DFT results

Calculations on Sc2SeTe2 (R-3m, no. 166) with rev-vdW-DF2 (remark: doubtful) yield an average DOS within approximately ±0.2 eV of the Fermi level of 0.080 states/eV per atom.
With DFT-PBEsol, we obtain for ordered Hf0.5Zr0.5C (P4/mmm, no. 123) (-1.5% uniaxial strain parallel to [100]) an average DOS within approximately ±0.2 eV of the Fermi level of 0.141 states/eV per atom.
Calculations on TmLi2In (Fm-3m, no. 225) with PBE+U (remark: doubtful: the cell isn't fully relaxed) yield an average DOS within approximately ±0.2 eV of the Fermi level of 2.364 states/eV per atom, a mean Fermi speed of 0.967 10⁵ m/s, a spin polarisation near the Fermi level of -83.23 % and a maximum spin magnetic moment on a single atom of 1.383 μ_B.
With DFT-PBEsol, we obtain for RuCoNi (P21/m, no. 11) (+1.5% biaxial strain in (100), no Poisson relaxation) an average DOS within approximately ±0.2 eV of the Fermi level of 1.452 states/eV per atom, a spin polarisation near the Fermi level of -16.92 %, a maximum spin magnetic moment on a single atom of 1.203 μ_B, a strain energy of 9.249 meV/atom and an average of the two in-plane principal stresses (tension taken as positive) of 8.298 GPa.
With DFT-PBE, we obtain for rock-salt VN (Fm-3m) an average DOS within approximately ±0.2 eV of the Fermi level of 0.861 states/eV per atom and a mean Fermi speed of 4.359 10⁵ m/s.
With rSCAN, we obtain for CuInSn (I4mm) an average DOS within approximately ±0.2 eV of the Fermi level of 0.413 states/eV per atom.
Calculations on a sheet of SnVS4 with DFT (LDA) yield an average DOS within approximately ±0.2 eV of the Fermi level of 0.442 states/eV per atom, a spin polarisation near the Fermi level of 49.18 % and a maximum spin magnetic moment on a single atom of 0.652 μ_B.
With MS2, we obtain for Ta3Ti2C5 (C2/m, no. 12) an average DOS within approximately ±0.2 eV of the Fermi level of 0.292 states/eV per atom.
Calculations on Ru3Sb (Pm-3m, no. 221) (same cell size and shape as Ni3Sb) with DFT-PBE yield an average DOS within approximately ±0.2 eV of the Fermi level of 1.240 states/eV per atom, an isotropic shear modulus μ (Hill approximation) of 132.1 GPa, a Hill-averaged Young's modulus of 361.4 GPa, an elastic stiffness c11 of 565.8 GPa, an elastic stiffness c12 of 399.4 GPa and an elastic stiffness c44 of 180.2 GPa.
Experiment gives CoPt (P4/mmm) an ordered moment of 1.7 μB (for Co, on a powder). Calculations on L10 CoPt (P4/mmm, no. 123) with DFT-r2SCAN yield an average DOS within approximately ±0.2 eV of the Fermi level of 0.740 states/eV per atom, a mean Fermi speed of 4.619 10⁵ m/s, a spin polarisation near the Fermi level of -59.67 % and a maximum spin magnetic moment on a single atom of 2.152 μ_B.
Calculations on TiPt2PdSi4 (Pm, no. 6) (biaxially strained by -4.5% in the (001) plane) with DFT-r2SCAN yield an average DOS within approximately ±0.2 eV of the Fermi level of 0.499 states/eV per atom, a strain energy of 54.07 meV/atom and an average of the two in-plane principal stresses (tension taken as positive) of -13.25 GPa.
With vdW-DF-C09, we obtain for NbWC2 (R-3m, no. 166) an average DOS within approximately ±0.2 eV of the Fermi level of 0.415 states/eV per atom and a mean Fermi speed of 7.039 10⁵ m/s.
Calculations on CoMnO2 (R-3m, no. 166) with LAK yield an average DOS within approximately ±0.2 eV of the Fermi level of 1.040 states/eV per atom, a mean Fermi speed of 0.778 10⁵ m/s, a spin polarisation near the Fermi level of 100 % and a maximum spin magnetic moment on a single atom of 4.421 μ_B.
Calculations on ZrWMo2N4 (P2/m, no. 10) (biaxially strained by +2% in the (010) plane) with LDA (VWN) yield an average DOS within approximately ±0.2 eV of the Fermi level of 0.469 states/eV per atom.
Calculations on FeCo2Ni (P2/m, no. 10) (same cell size and shape as FeCo2Pd) with DFT-PBE yield an average DOS within approximately ±0.2 eV of the Fermi level of 0.962 states/eV per atom, a mean Fermi speed of 2.848 10⁵ m/s, a spin polarisation near the Fermi level of -65.07 % and a maximum spin magnetic moment on a single atom of 2.762 μ_B.
Calculations on Ni2FeCo (Pmm2, no. 25) with LAK yield an average DOS within approximately ±0.2 eV of the Fermi level of 0.603 states/eV per atom, a mean Fermi speed of 3.702 10⁵ m/s, a spin polarisation near the Fermi level of -61.51 % and a maximum spin magnetic moment on a single atom of 3.021 μ_B.
Calculations on GeSi2C2 (R3m, no. 160) with DFT (LDA) yield an average DOS within approximately ±0.2 eV of the Fermi level of 0.130 states/eV per atom.
Calculations on SbBN2 (Pmmn, no. 59) (at 3 GPa) with rev-vdW-DF2 yield an average DOS within approximately ±0.2 eV of the Fermi level of 0.278 states/eV per atom.
Calculations on B82 Ni2In (at 2 GPa) with DFT-PBE (remark: doubtful: the average over energy may be far from the value at the Fermi level itself, and can even change the other way) yield an average DOS within approximately ±0.2 eV of the Fermi level of 0.648 states/eV per atom.
Calculations on AlFe2Si (Fm-3m, no. 225) with WC yield an average DOS within approximately ±0.2 eV of the Fermi level of 0.762 states/eV per atom and a mean Fermi speed of 3.261 10⁵ m/s.
With DFT-PBEsol, we obtain for Ca2CrO4 (I4/mmm, no. 139) (biaxially strained by +3% in the (001) plane) an average DOS within approximately ±0.2 eV of the Fermi level of 0.490 states/eV per atom, a spin polarisation near the Fermi level of 98.34 % and a maximum spin magnetic moment on a single atom of 1.744 μ_B.
Calculations on LiNbO3-type TiFeO3 (at 5 GPa) with revPBE (remark: doubtful) yield an average DOS within approximately ±0.2 eV of the Fermi level of 0.356 states/eV per atom and a spin polarisation near the Fermi level of -100 %.
With DFT-PBEsol, we obtain for Cs3Bi2 (C2/c, no. 15) (uniaxially strained by +1% along [100], zero transverse strain) an average DOS within approximately ±0.2 eV of the Fermi level of 1.171 states/eV per atom, a strain energy of 0.142 meV/atom and a uniaxial stress (tension positive) of 0.148 GPa.
Calculations on MnCoB2 (I-4m2, no. 119) with DFT-PBEsol yield an average DOS within approximately ±0.2 eV of the Fermi level of 0.622 states/eV per atom, a spin polarisation near the Fermi level of 35.27 % and a maximum spin magnetic moment on a single atom of 1.420 μ_B.